Computed values

| Crystal | Space group | System | lab value | Functional | Remark | Result |
|---|---|---|---|---|---|---|
| monoclinic In2Na2GeS6 | Cc | +2.25% uniaxial strain along [100] | - | PBE | - | maximum distance from Na to its first-shell neighbors 3.207 Å; average lateral strain -0.920 % |
| Al5P3As2 | I-4m2 | - | - | PBEsol | - | static k value 11.0 |
| tetragonal calcium bismuth niobium oxide (Ca2BiNbO6) | I4/m | - | - | PBEsol | - | calculated direct gap Eg,dir 1.990 eV |
| cubic mercury telluride | F-43m | - | HgTe (zinc blende, F-43m): highest zone-centre phonon 116 cm⁻¹ (film, 1.5 K, resonant Raman scattering) | Stillinger-Weber (force field) | without LO-TO splitting | highest Γ-point phonon frequency 171 cm-1 |